Calculated properties

As measured, TiAu (Pm-3m) has a volume of 17.23 Å³/atom (diffraction).
Q: What does r2SCAN give for B19 TiAu (Pmma)?
A: The volume is 16.9 Å³ per atom.

Task: estimate the r2SCAN result for AlMn3Zn2 (P-3m1, No. 164).
Answer: volume 14.1 Å³ per atom

Task: estimate the r2SCAN result for Li4O6OsSc (C2/m, No. 12).
Answer: volume 9.2 Å³ per atom

Task: estimate the r2SCAN result for Co2FeLiS4 (Pc, No. 7).
Answer: volume 18.8 Å³ per atom